Simulation summary

Co2Ni3Cu2 [R3m], -3% biaxial strain in the (0001) plane | AM05 | magnetic moment per atom: 0.69 μ_B/atom
InPt<sub>4</sub>Gd [F-43m] | PBEsol+U | magnetic moment per atom: 1.19 μ_B/atom
L10 FeNi [P4/mmm], +1% uniaxial strain along [100] | LDA (VWN) | magnetic moment per atom: 1.55 μ_B/atom [lab value: unstrained Fe0.5Ni0.5 (alloy, Fm-3m): saturation moment per atom = 1.65 μB (magnetisation)]
NbMnAs<sub>2</sub> [P-3m1], +1% biaxial strain in the (0001) plane | DFT-PBEsol | magnetic moment per atom: 0.54 μ_B/atom
Cr<sub>2</sub>OSe [P-4m2], spins ferromagnetic | DFT (LDA) | magnetic moment per atom: 1.41 μ_B/atom
Al<sub>2</sub>Ni<sub>3</sub>Mn [P4/mmm] | LAK | magnetic moment per atom: 0.87 μ_B/atom
CuMn<sub>5</sub>Se<sub>6</sub> [R-3] | RPBE (remark: not the ground state) | magnetic moment per atom: 1.78 μ_B/atom
CuGaInO<sub>4</sub> [R3m], -1.5% uniaxial strain along [11-20] | DFT-PBEsol | magnetic moment per atom: 0.14 μ_B/atom
Pt<sub>3</sub>FeHf<sub>2</sub> [R-3m] | DFT-PBE | magnetic moment per atom: 0.34 μ_B/atom
Ni<sub>3</sub>Fe<sub>2</sub>Mn [P4/mmm], +0.5% biaxial strain in the (001) plane | DFT-PBE | magnetic moment per atom: 1.53 μ_B/atom
NbDyS<sub>4</sub> [I-4m2], at 2 GPa | DFT-PBEsol | magnetic moment per atom: 0.84 μ_B/atom
TiAl3O6 [R3], +0.75% biaxial strain in the (0001) plane | rev-vdW-DF2 | magnetic moment per atom: 0.10 μ_B/atom
TiMgCl<sub>3</sub> [Cmcm] | DFT-PBEsol | magnetic moment per atom: 0.59 μ_B/atom
Ba2LaFe3O9 [P-3m1] | DFT (LDA) | magnetic moment per atom: 0.63 μ_B/atom
TiKSe<sub>2</sub> [R3m], -4.5% biaxial strain in the (0001) plane, other dimensions held | DFT-PBEsol | magnetic moment per atom: 0.00 μ_B/atom
Fe<sub>4</sub>NiMgO<sub>8</sub> [R3m], -2.4% biaxial strain in the (0001) plane | BLYP (remark: not the ground state) | magnetic moment per atom: 1.24 μ_B/atom [lab value: Fe4NiMgO8 (alloy, Fd-3m): saturation moment per atom = 0.2132 μB (nanostructure, 5 K, SQUID saturation magnetization)]
SnGaCo<sub>2</sub> [P4/mmm], at 6 GPa | DFT-PBEsol | magnetic moment per atom: 0.33 μ_B/atom
dwornikite (H<sub>2</sub>NiSO<sub>5</sub>) | DFT (LDA) | magnetic moment per atom: 0.22 μ_B/atom
rutile VO2 [P42/mnm], +2.4% uniaxial strain along [001], other dimensions held | DFT-PBEsol | magnetic moment per atom: 0.33 μ_B/atom
VMnSb<sub>2</sub> [P-3m1] | DFT-PBE | magnetic moment per atom: 1.13 μ_B/atom
MnAuKS<sub>2</sub> [I-4m2] | DFT-PBE (remark: not the ground state) | magnetic moment per atom: 1.00 μ_B/atom
RuFe2Pt [P4/mmm] | DFT-PBE (remark: not the ground state) | magnetic moment per atom: 1.83 μ_B/atom
InPb2ReO6 [Fm-3m] | DFT-PBE | magnetic moment per atom: 0.20 μ_B/atom
ZrMoTi2O8 [C222] | PW91 | magnetic moment per atom: 0.16 μ_B/atom